{"formula": "cubic In31AgP32", "sg": "P-43m", "xc": "r2SCAN+rVV10", "cell volume per atom [Å³/atom]": 25}
{"formula": "MgTiN2", "sg": "R-3m", "case": "(10-14) surface", "xc": "DFT-PBEsol", "ionisation energy [eV]": 4.2}
{"formula": "orthorhombic RhCeSb", "sg": "Pnma", "xc": "DFT-r2SCAN", "crystallographic density Dx [g/cm^3]": 8.95, "energy above the lowest-energy combination of other phases [meV per atom]": -34, "cohesive energy [eV per atom]": 5.07, "N(EF) [per eV per atom]": 0.98}
{"formula": "monoclinic NbSbO5", "sg": "C2/c", "xc": "DFT-r2SCAN", "shear modulus G [GPa]": 101, "Young's modulus [GPa]": 259}
{"formula": "rhombohedral SnSb3", "sg": "R-3m", "case": "(0001) face, slab: large", "xc": "RPBE", "RPBE adsorption energy of H [eV]": 0.283, "ΔE_CO* (RPBE) [eV]": -0.01, "ΔE(*H) − ΔE(*CO) (GGA-RPBE) [eV]": 0.29}
{"formula": "monoclinic La2C2F", "sg": "C2/m", "xc": "DFT-r2SCAN", "formation energy [eV per atom]": -1.4}
{"formula": "monoclinic ZnNa2GeO4", "sg": "Pc", "xc": "DFT-HSE06", "calculated energy band gap [eV]": 4.6}
{"formula": "inverse spinel magnesium gallium oxide", "sg": "Imma", "xc": "DFT-HSE06", "calculated direct gap Eg^dir [eV]": 4.53}
{"formula": "tetragonal Pt3Sb", "sg": "I4/mmm", "case": "(103) face", "xc": "DFT-r2SCAN", "remark": "perhaps lowered by a distortion", "surface energy [J m⁻²]": 0.6}
{"formula": "MnV2O4", "sg": "I41/amd", "xc": "DFT-r2SCAN", "bulk elastic modulus [GPa]": 176}
{"formula": "LiB6", "sg": "Pm-3m", "case": "(211) surface", "xc": "DFT-r2SCAN", "workfunction [eV]": 5.0}
{"formula": "monoclinic HgAg2S2", "sg": "C2/m", "xc": "r2SCAN+rVV10", "formation energy [eV per atom]": -0.2}
{"formula": "triclinic In8IrP7F48", "sg": "P1", "case": "spin polarisation off", "xc": "DFT-r2SCAN", "calculated direct gap Eg^dir [eV]": 2.47}
{"formula": "orthorhombic beryllium silicon nitride", "sg": "Pna21", "case": "(110) face", "xc": "DFT-r2SCAN", "ionisation energy [eV]": 5.5}
{"formula": "tetragonal Cr2W", "sg": "I4/mmm", "case": "(102) face", "xc": "DFT-r2SCAN", "workfunction [eV]": 4.5}
{"formula": "triclinic Al7Ag8BO16", "sg": "P1", "xc": "r2SCANh", "calculated fundamental gap including spin–orbit effects [eV]": 2.09, "crystallographic density Dx [g/cm^3]": 5.61, "energy above the lowest-energy combination of other phases [meV per atom]": 73}
{"formula": "zinc-blende beryllium telluride", "xc": "r2SCAN with spin-orbit coupling", "energy gap from the r2SCAN meta-GGA with spin-orbit interaction [eV]": 2.06, "experimental value": "band gap = 2.8 eV (zinc blende, 300 K, indirect, optical reflection)"}
{"formula": "In2O3", "sg": "Pnma", "xc": "DFT-r2SCAN", "cell volume per atom [Å³/atom]": 12, "experimental value": "In2O3 (R-3c): volume = 12.61 Å³/atom (diffraction)"}
{"formula": "antiperovskite BiSr3N", "case": "neutral point defect V_N", "xc": "DFT-r2SCAN", "total magnetic moment change ΔM upon vacancy formation [μ_B]": 0.00}
{"formula": "CaCN2", "sg": "R-3m", "xc": "evGW0 from r2SCAN", "evGW0 direct band gap [eV]": 6.93}
{"formula": "TiGeTe4", "sg": "P2/m", "xc": "r2SCAN+rVV10", "bulk elastic modulus [GPa]": 33}
{"formula": "rhombohedral Cd4TeS3", "sg": "R3m", "case": "(11-20) face", "xc": "band alignment in G0W0 (on r2SCAN's bands)", "ionization energy (G0W0) [eV]": 5.90, "depth of the G0W0 conduction band minimum below the vacuum level at the most stable surface [eV]": 4.96}
{"formula": "tetragonal Al2CuRh3", "sg": "P4/mmm", "xc": "DFT-r2SCAN", "shear modulus G [GPa]": 103, "Young's modulus [GPa]": 266}
{"formula": "monoclinic lithium fluorosulfate", "sg": "C2/m", "xc": "DFT-r2SCAN", "cell volume per atom [Å³/atom]": 13, "experimental value": "volume = 13.50 Å³/atom (diffraction)"}
{"formula": "monoclinic Nb3Ta3Ti", "sg": "P21/m", "xc": "DFT-r2SCAN", "cell volume per atom [Å³/atom]": 18}
{"formula": "TiRh4Be3", "sg": "P4/mmm", "case": "(111) surface", "xc": "DFT-r2SCAN", "workfunction [eV]": 4.4}
{"formula": "tetragonal Nb4N5", "sg": "I4/m", "xc": "r2SCAN+rVV10, from the elastic constants", "longitudinal elastic wave velocity of the polycrystalline aggregate [km s⁻¹]": 8.51, "polycrystalline shear wave velocity vs [km s⁻¹]": 4.89, "elastic Debye temperature [K]": 716}
{"formula": "hexagonal GaInTeSe", "sg": "P-6m2", "xc": "r2SCAN+rVV10", "formation energy [eV per atom]": -0.5}
{"formula": "monoclinic WFeNdNaO6", "sg": "P21", "xc": "DFT-HSE06", "crystallographic density Dx [g/cm^3]": 6.93, "energy above the lowest-energy combination of other phases [meV per atom]": -5}
{"formula": "rhombohedral AlZnAsSe", "sg": "R3m", "case": "carriers: electrons", "xc": "HSE06 with spin-orbit coupling where it matters, over all directions", "electron band mass [m_0]": 0.15}
{"formula": "triclinic Ta2Bi4O11", "sg": "P-1", "xc": "derived from HSE06, and from the study of self-trapping (r2SCAN, with the carrier's self-interaction removed), with any spin-orbit correction", "calculated separation of the self-trapped hole level from the CBM (any SOC correction included in the gap) [eV]": 2.38}
{"formula": "monoclinic HgAg2GeTeS3", "sg": "Cm", "xc": "r2SCAN+rVV10", "formation energy [eV per atom]": -0.2}